- PZT 50/50 [P4/mmm]: PBE0 calculated bandgap energy 3.56 eV
- ScInN2 [P4/mmm]: PBE mass per unit volume 6.331 g/cm^3, mean nearest-neighbour distance 2.300 Å, a-axis lattice constant 3.253 Å, lattice parameter c 4.654 Å, average distance from the In site to its 6 nearest neighbors 2.309 Å
- ferrous sulfide [P6_3/mmc]: MS2 density of states within about 0.2 eV of the Fermi energy 0.595 states/eV per atom, average Fermi velocity 2.280 10⁵ m/s
- trigonal tellurium [P3_121]: PBE+D3(BJ) V/N 31.9 Å^3/atom; vs observed: volume = 33.99 Å³/atom (diffraction)
- MoWO6, isolated sheet: PBEsol a-axis lattice constant 3.735 Å, b 3.758 Å, mean nearest-neighbour distance 1.801 Å, vertical height h between the lowest and highest atoms 6.350 Å
- FeLiNa2F6 [P-3m1]: AM05 (remark: doubtful) harmonic mean of the directional hole effective masses 6.293 mₑ
- tin(IV) sulfide, isolated sheet, +4.5% in-plane biaxial strain: LDA strain energy per atom 39.55 meV/atom, mean in-plane 2D stress (positive = tensile) 3.507 N/m
- Pb2SnTiO6 [P4mm]: PBE C44 17.27 GPa, Voigt-Reuss-Hill Poisson ratio ν_VRH 0.316, polycrystalline P-wave velocity 3.800 km/s, aggregate shear-wave velocity VS 1.972 km/s, ΘD (elastic) 268.2 K, harmonic mean of the directional hole effective masses 0.705 mₑ
- Nb2CuNaO6 [R3]: LDA calculated bandgap energy 0.82 eV
- Mn3Er2As4 [P2_1/c]: PBE a-axis lattice constant 6.877 Å, b 7.003 Å, lattice parameter c 7.281 Å, ∠(a, c) of the conventional cell 112.8 °
- Hf5Sr [P2/m], +0.75% axial strain in the [010] direction: LDA calculated bandgap energy 0.00 eV
- GaAl2InSe6, isolated sheet: optB88-vdW harmonic mean of the directional hole effective masses 0.510 mₑ